At the r²SCAN level, orthorhombic LaMgGa$_3$O$_7$ [Cmm2] shows a cell volume per atom of 13 A^3/atom.

According to r²SCAN, triclinic Rb$_3$GeO$_3$(NH$_2$) [P$\bar{1}$] has a cell volume per atom of 17 A^3/atom.

According to r²SCAN, WP4 [C2/c] has a cell volume per atom of 16 A^3/atom.

According to HSEsol, β-cadmium diphosphide [P4$_3$2$_1$2] has a cell volume per atom of 23 A^3/atom. As measured, it has a volume of 23.04 Å³/atom (diffraction).

According to r²SCAN+rVV10, rhombohedral In$_2$TeSe$_2$ [R$\bar{3}$m] has a cell volume per atom of 27 A^3/atom.

According to r²SCAN+rVV10, tetragonal YBi$_2$O$_4$Br [P4/mmm] has a cell volume per atom of 17 A^3/atom. Measurements on it find a volume of 17.10 Å³/atom (diffraction).

According to r²SCAN, orthorhombic Ni$_5$IrIn$_3$PbSn$_2$ [Pmm2] has a cell volume per atom of 18 A^3/atom.

At the r²SCANh level, HoGa31O48 [P1] shows a cell volume per atom of 9 A^3/atom.